crystal	symmetry	case	method	remark	top optical phonon [cm-1]	lab value
ordered Nb0.5Ta0.5S1.5Te0.5	P3m1	fixed NbVS3Te cell	rVV10	without LO-TO splitting	369	-
Ba2YK5S6	C2/m	-	PBEsol	without LO-TO splitting	293	-
InCu2Sn4	R-3m	biaxially strained by +1% in the (11-20) plane	PET-OMAD-S (machine-learned potential)	without LO-TO splitting	152	-
CaFeS2O8	C2/m	-	PBEsol	without LO-TO splitting	1199	-
wolframite NiWO4	-	biaxially strained by -1.5% in the (100) plane	PBEsol	not the ground state; without LO-TO splitting	834	unstrained NiWO4 (P2/c): highest zone-centre phonon 887 cm⁻¹ (powder, Raman scattering)
Zn3In2O6	R3m	-	HSE06	without LO-TO splitting	712	-
Ca4AsPO	I4mm	-	PBEsol	without LO-TO splitting	442	-
cubic antiperovskite Ca3SnO	-	uniaxially strained by -1.5% along [111]	PBEsol	without LO-TO splitting	307	-